Computed values

Task: estimate the r²SCAN+D3(BJ) result for C9H5N [P-1] (under 3 GPa pressure) (remark: doubtful).
Answer: hole mass (harmonic mean over directions) 2.500 m_e

Q: What does rigid-ion Morse (force field) give for pseudowollastonite-type O3SiSr ((010) plane strained biaxially by -1.5%)?
A: The volume is 15 Å³ per atom.
In experiments on unstrained O3SiSr (C2/c), the volume is 14.92 Å³/atom (293 K, diffraction).

Task: estimate the AM05 result for Y3PdIn5 [P-62m] (-1.5% uniaxial strain along [1-100]).
Answer: density of states within about 0.2 eV of the Fermi level 0.317 states/eV per atom

Task: estimate the PET-OMat-S (machine-learned potential) result for NY2Zn [Cmcm].
Answer: volume 19 Å³ per atom

Q: What does GGA-PBEsol give for Br3Cs2I3Mo [P-3m1] (+2% biaxial strain parallel to (0001), zero out-of-plane strain)?
A: The magnetic moment is 0.2 μB per atom.

Task: estimate the GGA-PBEsol result for FeMnNi9Pt [P4mm] ((001) plane strained biaxially by -3.6%).
Answer: volume 11 Å³ per atom

Q: What does GGA-PBEsol give for Ag4Ge2S4TeSe [Cm] (-1% biaxial strain in the (001) plane)?
A: The volume is 23 Å³ per atom.

Q: What does rSCAN give for AcBrFeO6 [P312] (at the lattice parameters of AcFeO6I)?
A: The calculated band gap is 0.0 eV.

Task: estimate the r2SCAN meta-GGA result for NaHoO2 [C2/m] (P2/m order with 50% unlike pairs).
Answer: calculated band gap 2.4 eV

Q: What does DFT-LDA give for C3Sc4 [I-43d]?
A: The calculated smallest direct gap is 0.291 eV.

Task: estimate the SCAN result for C40 TaSi2 [P6422].
Answer: density of states within about 0.2 eV of the Fermi level 0.338 states/eV per atom

Q: What does GGA-PBEsol give for AgO3Pr [R-3c] (remark: doubtful: the run may have ended in a false, metastable or unconverged electronic or spin state)?
A: The largest spin moment on one atom is 0.000 μB.

Task: estimate the PET-OMAD-S (machine-learned potential) result for Ga2K2S3Se [R3m] (remark: doubtful: it includes the strain energy of another functional's geometry).
Answer: formation energy -0.6 eV per atom

Task: estimate the GGA-PBEsol result for IrMnPt6 [I4/mmm] ((001) plane strained biaxially by +1.2%).
Answer: magnetic moment 0.0 μB per atom

Task: estimate the CAM-B3LYP result for K2CdPb [Cmcm] (remark: doubtful).
Answer: calculated band gap 2.1 eV

Task: estimate the GW (G0W0 from r²SCAN) result for perovskite O3ScY (under uniaxial strain of -1% in the [001] direction).
Answer: calculated smallest direct gap 6.937 eV and median energy of the optical transitions 10.91 eV

Q: What does evGW0@r²SCAN give for AuKSe2 [P4/mbm]?
A: The calculated band gap is 2.1 eV.

Task: estimate the rev-vdW-DF2+SOC result for SnReS2Se2 [P-3m1].
Answer: magnetic moment 0.1 μB per atom

Task: estimate the r²SCAN-L result for TiV5Mo2 [I4/mmm].
Answer: density of states within about 0.2 eV of the Fermi level 1.590 states/eV per atom

Task: estimate the GGA-PBEsol result for LaCrC2 [Amm2] (at 8 GPa) (remark: doubtful: the average over energy may be far from the value at the Fermi level itself, and can even change the other way).
Answer: density of states within about 0.2 eV of the Fermi level 0.402 states/eV per atom

Q: What does GGA-PBEsol give for GeMgRb2S4 [I-42m]?
A: The static dielectric constant is 8.

Q: What does MACE-MPA-0 (machine-learned potential) give for CoIn2 [Fddd] (under uniaxial strain of +1.5% in the [001] direction)?
A: The energy relative to the unstrained cell is 1.712 meV/atom and the uniaxial stress, positive in tension is 1.962 GPa.

Q: What does r2SCAN meta-GGA give for BaCu2O2 [I41/amd] (under uniaxial strain of +1% in the [100] direction)?
A: The lattice constant c is 10.02 Å, the density is 5.941 g/cm³, the mean distance to the nearest neighbour is 1.989 Å, the shortest distance from Ba to its first shell of neighbours is 2.612 Å, the longest distance from Ba to its first shell of neighbours is 2.894 Å and the mean transverse strain is -0.247 %.
In the lab, unstrained BaCu2O2 (I41/amd) shows a = 5.722, c = 10.064 Å (diffraction).

Task: estimate the r2SCAN meta-GGA result for WCo7 [Fm-3m].
Answer: density of states within about 0.2 eV of the Fermi level 0.894 states/eV per atom, spin polarisation near the Fermi level -56.64 % and largest spin moment on one atom 2.097 μB

Q: What does MACE-MPA-0 (machine-learned potential) give for Ba2NiAg3Si2 [P3m1] (remark: without LO-TO splitting)?
A: The highest zone-center phonon is 238 cm⁻¹.

Q: What does GGA-PBEsol give for Li2CdSiSe3Te [Cm] (at 0.5 GPa)?
A: The lattice constant a is 8.298 Å, the lattice constant b is 8.121 Å, the lattice constant c is 7.067 Å, the density is 4.390 g/cm³, the mean distance to the nearest neighbour is 2.408 Å and the mean distance from the Li site to its 4 nearest neighbours is 2.536 Å.

Q: What does DFT-LDA give for F2OV [Imm2] (magnetic configuration: parallel)?
A: The magnetic moment is 0.2 μB per atom.

Task: estimate the r2SCAN meta-GGA result for As4CdMgSi2 [I-4].
Answer: formation energy -0.3 eV per atom

Task: estimate the r2SCAN meta-GGA result for PtTeSe [P-3m1] (remark: doubtful: it includes the strain energy of another functional's geometry).
Answer: formation energy -0.4 eV per atom

Q: What does GGA-PBEsol give for Co8MoTi2W [P3m1] (under 3 GPa pressure)?
A: The magnetic moment is 0.4 μB per atom.

Q: What does GGA-PBEsol give for Ti4W5 [I4/mmm] (under uniaxial strain of +2.4% in the [100] direction)?
A: The density of states within about 0.2 eV of the Fermi level is 1.236 states/eV per atom, the energy relative to the unstrained cell is 5.073 meV/atom and the uniaxial stress, positive in tension is 4.401 GPa.

Task: estimate the r2SCAN meta-GGA result for Co3Pt2Si5 [C2/m].
Answer: lattice constant a 13.27 Å, lattice constant b 3.562 Å, lattice constant c 5.525 Å, density 9.469 g/cm³, mean distance to the nearest neighbour 2.286 Å and β of the conventional cell 108.2 °